Computed values

rhombohedral MgLa2PbO6 (magnesium lanthanum lead oxide) (#148) | MACE-MPA-0 (machine-learned potential) | volume per atom 14 Å^3/atom
rhombohedral NiTiO3 (nickel titanium oxide) (#155), 12% unlike-species pairs, R32 ordering | r2SCAN meta-GGA | volume per atom 10 Å^3/atom; vs experiment: NiTiO3 (R-3): volume = 10.11 Å³/atom (diffraction)
rhombohedral MgSnSi2O6 (#148) | rev-vdW-DF2 | volume per atom 13 Å^3/atom
triclinic CH3F2NOS (#2), under 2 GPa | PET-OMAD-S+D3(BJ) (machine-learned potential) | volume per atom 10 Å^3/atom
Cu6PbWTe8 (F-43m) | PET-OMAD-S (machine-learned potential) | volume per atom 27 Å^3/atom
hcp Ar | PET-OMAD-S+D3(BJ) (machine-learned potential) | volume per atom 39 Å^3/atom
monoclinic Pt6Cu3AlIn2 intermetallic (#12) | r2SCAN meta-GGA | volume per atom 15 Å^3/atom
XeC2O4F2 (C2/m), at 1.5 GPa | PET-OMat-S+D3(BJ) (machine-learned potential) | volume per atom 16 Å^3/atom
trigonal Ba2SrAl2SnO9 (#164), +0.75% (0001) biaxial strain | PET-OMat-S (machine-learned potential) | volume per atom 13 Å^3/atom
PdCrS4 (P2/m) | vdW-DF-cx | volume per atom 17 Å^3/atom
monoclinic Zn2CrO4 (zinc chromium oxide) (#15) | HSE06 hybrid DFT | volume per atom 14 Å^3/atom
AlGa3TeSeS2 (P1), P1 order with 0% unlike pairs | r2SCAN+D3(BJ) | volume per atom 25 Å^3/atom
trigonal TiSTe (#156) | rev-vdW-DF2 | volume per atom 23 Å^3/atom
trigonal Li2MgNi3H9 (lithium magnesium nickel hydride) (#164) | PET-OMat-S (machine-learned potential) | volume per atom 7 Å^3/atom
trigonal PtSSe (#156), +1% strain applied along the [11-20] axis | r2SCAN+D3(BJ) | volume per atom 20 Å^3/atom
monoclinic Mg2Nb2O7 (magnesium niobium oxide) (#12) | HSE06 hybrid DFT | volume per atom 13 Å^3/atom
trigonal InGa4AlN6 (indium gallium aluminum nitride) (#143), -0.5% strain applied along the [0001] axis | DFT-LDA | volume per atom 12 Å^3/atom
tetragonal Nb5Ge3, -0.5% (100) biaxial strain | HSE06 hybrid DFT | volume per atom 16 Å^3/atom
monoclinic Ag2InGaGeO6 (#5) | GGA-PBEsol | volume per atom 14 Å^3/atom
tetragonal Pt6NiBi intermetallic (#123) | OFR2 | volume per atom 16 Å^3/atom
Nb2CS2 (R-3m), -1.6% uniaxial strain along [11-20] | r2SCAN+D3(BJ) | volume per atom 16 Å^3/atom; vs experiment: unstrained Nb2CS2 (R-3m): volume = 15.76 Å³/atom (diffraction)
orthorhombic MoAgPt intermetallic (#65) | DFT-LDA | volume per atom 15 Å^3/atom
Cs2CdS2 (Ibam) | SevenNet-0+D3(BJ) (machine-learned potential) | volume per atom 34 Å^3/atom
rhombohedral InAl3Sb2As2 (#160), -0.75% (0001) biaxial strain | r2SCAN meta-GGA | volume per atom 27 Å^3/atom